First-principles data

BiSb3SeTe5, freestanding sheet by DFT-r2SCAN (remark: doubtful) -> ionisation energy 5.20 eV
η-TiNi3 (P63/mmc) by BEEF-vdW -> cell volume per atom 11.9 Å3/atom; vs experimental value: volume 11.67 Å³/atom (diffraction)
CdZn2O3 (cadmium zinc oxide) (P3m1) by DFT-r2SCAN -> heat of formation -1.45 eV atom⁻¹
Cu2HfSSe2 (C2/m), +1.2% axial strain in the [010] direction by MACE-MPA-0 (machine-learned potential) -> cell volume per atom 20.9 Å3/atom
BiNbO4 (bismuth niobium oxide) (Cmc2_1), +1% axial strain in the [100] direction by DFT-PBEsol -> hole eff. mass (directional harmonic avg.) 1.401 m_e, total energy per atom referenced to zero strain 1.156 meV per atom, uniaxial stress (+ tensile, − compressive) 2.794 GPa
NbIr3 (Pm-3m) by PBEsol+D3(BJ) -> heat of formation -0.63 eV atom⁻¹
Sc2Pd3ZnSi4 (scandium palladium zinc silicide) (P-4m2) by DFT-r2SCAN -> density of electronic states g(E) within roughly 0.2 eV on either side of the Fermi level 0.300 states/eV per atom, Voigt–Reuss–Hill shear modulus 53.92 GPa, VRH Young's modulus 143.1 GPa, elastic stiffness coefficient c11 189.4 GPa, elastic stiffness coefficient c12 95.51 GPa, elastic stiffness coefficient c13 112.7 GPa
VMoF6 (vanadium molybdenum fluoride) (R-3) by WC -> total magnetic moment per atom 0.62 Bohr magnetons per atom
VNbC2 (vanadium niobium carbide) (P-6m2), under an applied pressure of 5 GPa by DFT-r2SCAN -> calculated bandgap energy 0.00 eV
L12-ordered AgCu3 by DFT-PBEsol -> Voigt–Reuss–Hill shear modulus 51.33 GPa, VRH Young's modulus 138.4 GPa, elastic stiffness coefficient c11 188.8 GPa, elastic stiffness coefficient c12 134.0 GPa, elastic stiffness coefficient c44 78.04 GPa, ν (Hill average) 0.348
Ca2CoPO6 (Fm-3m) by MS-B86bl -> total magnetic moment per atom 0.40 Bohr magnetons per atom
LaFCl2 (P6_3/mmc), under biaxial strain of +0.8% in the (0001) plane by HSE06+D3 -> total energy per atom referenced to zero strain 1.359 meV per atom, mean in-plane stress σ_∥ (positive = tensile) 1.214 GPa
UCoP2 (uranium cobalt phosphide) (I4/mmm) by PBEsol+SOC -> total magnetic moment per atom 0.32 Bohr magnetons per atom
ordered GaTe0.5Se0.5 (P-6m2) by PET-OMat-S+D3(BJ) (machine-learned potential) (remark: without LO-TO splitting) -> highest-frequency Γ mode without LO–TO splitting 287 cm^-1
PtNi2In4 intermetallic (R-3m) by SevenNet-l3i5 (machine-learned potential) -> heat of formation -0.20 eV atom⁻¹
weberite-type La3NbO7 (Pnma), under biaxial strain of +1.2% in the (100) plane by DFT-r2SCAN -> static relative permittivity 32.0
RbBiS2 (rubidium bismuth sulfide) (R3m) by PET-OMat-S (machine-learned potential) -> Voigt–Reuss–Hill shear modulus 19.46 GPa, VRH Young's modulus 49.50 GPa, elastic stiffness coefficient c11 63.79 GPa, elastic stiffness coefficient c12 23.10 GPa, elastic stiffness coefficient c13 21.06 GPa, elastic stiffness coefficient c33 66.96 GPa
Ag5Al6 (Immm) by DFT-HSE06 -> calculated bandgap energy 0.00 eV
La2Te2S (R-3m) by GW (G₀W₀@r2SCAN) -> calculated smallest valence-to-conduction band gap at the same k-point 2.224 eV
La3LuCo4Sn2 (Amm2), at 4.5 GPa by DFT-r2SCAN (remark: doubtful: it relaxed to a cell whose proportions differ from the given one's by over 8%) -> cell volume per atom 20.9 Å3/atom
TaNbCo4 (P-3m1) by DFT-r2SCAN (remark: doubtful: two programs disagree under PBEsol) -> max. atomic spin moment m_s 1.768 Bohr magnetons
MnPt4Cu3 (Pmmm) by DFT-PBEsol -> cell volume per atom 13.4 Å3/atom
Ti4Co2CuIn4 intermetallic (P2/m) by DFT-r2SCAN -> calculated bandgap energy 0.00 eV
beta-MoB (Cmcm), under biaxial strain of -0.5% in the (100) plane by DFT (LDA) -> density of electronic states g(E) within roughly 0.2 eV on either side of the Fermi level 0.460 states/eV per atom, average Fermi velocity 5.661 10⁵ m/s
β-CsPbBr3, under biaxial strain of -1.2% in the (001) plane by DFT-r2SCAN -> average electron effective mass 0.25 m_e
ZrMo2O8 (zirconium molybdenum oxide) (P-3m1) by AK13 -> calculated smallest valence-to-conduction band gap at the same k-point 3.771 eV
Mg2ZrCu intermetallic (P4/mmm) by TM (remark: doubtful: it includes the strain energy of another functional's geometry) -> heat of formation 0.04 eV atom⁻¹
Au2Pb3 (P63/mmc) by DFT-HSE06 -> heat of formation -0.05 eV atom⁻¹
Tl4CdHgSi2Se8 (P-42m), at the lattice parameters of Tl4CdHgSi2Te8 by SOGGA11-X -> calculated bandgap energy 3.18 eV
MnCo2Ni9 intermetallic (P4/mmm), under an applied pressure of 4 GPa by DFT-r2SCAN -> cell volume per atom 10.6 Å3/atom
Li7Nb12S24 (lithium niobium sulfide) (P-1) by DFT-PBEsol -> mass density 4.351 g/cm^3, average distance from each atom to its closest neighbor 2.473 angstrom, length of lattice vector a 5.752 angstrom, cell length b 9.984 angstrom, lattice parameter c 13.26 angstrom, first-shell ⟨d⟩ at the S site 2.494 angstrom
CoPd4In3 intermetallic (P2/m), under biaxial strain of -0.8% in the (001) plane by DFT-PBEsol -> total magnetic moment per atom 0.00 Bohr magnetons per atom